DFT results

Fe<sub>2</sub>Lu [Fd-3m]; GGA-PBEsol; volume per atom 14.3 Å3/atom
Al<sub>6</sub>Ta<sub>3</sub>Hf<sub>2</sub> [Cmmm]; r2SCAN meta-GGA; volume per atom 17.1 Å3/atom
ZrSr<sub>2</sub>O<sub>2</sub>Se<sub>2</sub> [I4/mmm]; GGA-PBEsol; volume per atom 20.0 Å3/atom
InPdPtPr [P6<sub>3</sub>mc]; PET-OMat-S (machine-learned potential); volume per atom 21.9 Å3/atom
SnAlTi<sub>6</sub> [Pmm2]; GGA-PBEsol; volume per atom 16.8 Å3/atom
HgPbTe<sub>2</sub> [Amm2]; rev-vdW-DF2; volume per atom 32.0 Å3/atom
Sr2AlNbO6 [Fm-3m]; HISS; volume per atom 11.6 Å3/atom
Cd<sub>4</sub>N<sub>3</sub> [I4/mmm]; SevenNet-l3i5 (machine-learned potential); volume per atom 15.5 Å3/atom
Ga<sub>3</sub>InCo<sub>2</sub>Y<sub>4</sub> [Cm], +1.5% axial strain in the [010] direction; r2SCAN meta-GGA; volume per atom 21.1 Å3/atom
Mn2Ru5RhGa4 [Cm], +3% biaxial strain in the (010) plane; CHGNet 0.3.0 (machine-learned potential) (remark: not the ground state); volume per atom 13.9 Å3/atom
NbO2 [Pbca]; GGA-PBEsol; volume per atom 10.6 Å3/atom; vs measured: NbO2 (I41/a): volume = 11.72 Å³/atom (diffraction)
Al<sub>4</sub>Ga<sub>2</sub>P<sub>3</sub>Sb<sub>3</sub> [P-4m2]; GGA-PBEsol; volume per atom 24.4 Å3/atom
In<sub>5</sub>N<sub>4</sub>As [R3m]; GGA-PBEsol; volume per atom 17.6 Å3/atom
C<sub>8</sub>H<sub>4</sub>N<sub>2</sub>Se<sub>2</sub> [P2<sub>1</sub>/c], at p = 0.5 GPa; rVV10; volume per atom 11.9 Å3/atom
Mn<sub>2</sub>CaO<sub>5</sub> [Pmmn], +3% axial strain in the [001] direction; SevenNet-0 (machine-learned potential); volume per atom 11.0 Å3/atom
Sr3V2O8 [R-3m]; r2SCAN meta-GGA; volume per atom 14.1 Å3/atom; vs measured: volume = 14.10 Å³/atom (diffraction)